Calculated properties

| crystal | symmetry | system | experimental value | method | remark | result |
|---|---|---|---|---|---|---|
| RuAl intermetallic | #221 | lattice fixed to that of RuSi | - | GGA-PBEsol | - | λ 0.337; 300 K electron mean free path 10.61 nm |
| GaB2N2P | #156 | - | - | GGA-PBEsol | - | C13 78.23 GPa; C33 544.7 GPa; C44 108.4 GPa; ν_VRH 0.272; calculated Vickers hardness (empirical relation) 16.23 GPa; speed of sound (longitudinal, polycrystalline) 8.940 km s⁻¹ |
| double perovskite Ba2MgWO6 | #225 | - | bulk modulus = 137 GPa (powder, high-pressure equation of state) | GGA-PBEsol | - | bulk elastic modulus 135 GPa |
| Au2CuAl intermetallic | #119 | - | - | DFT-LDA | doubtful | average Fermi velocity 9.860 10⁵ m/s |
| NaCl-type BaTe | - | - | - | rev-vdW-DF2 | - | ν_VRH 0.257; speed of sound (longitudinal, polycrystalline) 3.271 km s⁻¹; polycrystalline transverse sound velocity 1.872 km s⁻¹; Debye temperature from elastic constants 175.9 K |
| RuAgCu2 intermetallic | #156 | - | - | r²SCAN | - | Debye temperature from elastic constants 319.9 K |
| gallium selenide Ga2Se3 | #167 | - | - | GGA-PBEsol | without LO-TO splitting | highest phonon wavenumber at q = 0 (without LO–TO splitting) 222 1/cm |
| rock-salt SrSe | Fm-3m | at 8 GPa | SrSe (NaCl type, Fm-3m) at ambient pressure: smallest direct gap = 4.47 eV (single crystal, 2 K, direct gap at X point) | GGA-PBEsol | - | theoretical direct band gap 2.289 eV |
| delafossite CuGaO2 | #166 | +3.6% [0001] uniaxial strain | - | DFT-LDA | - | strain energy per atom 19.16 meV/atom; applied uniaxial stress (σ > 0 for tension) 15.98 GPa |
| MgHgSeTe | R3m | - | - | GGA-PBE | without LO-TO splitting | highest phonon wavenumber at q = 0 (without LO–TO splitting) 232 1/cm |
| c-BN | - | at 8 GPa | BN (F-43m) at ambient pressure: volume = 5.91 Å³/atom (diffraction) | WC | - | average volume per atom 5.7 A^3/atom |
| Sc3RhAu2 intermetallic | #164 | - | - | GGA-PBEsol | - | speed of sound (longitudinal, polycrystalline) 4.252 km s⁻¹; polycrystalline transverse sound velocity 1.949 km s⁻¹; Debye temperature from elastic constants 249.2 K |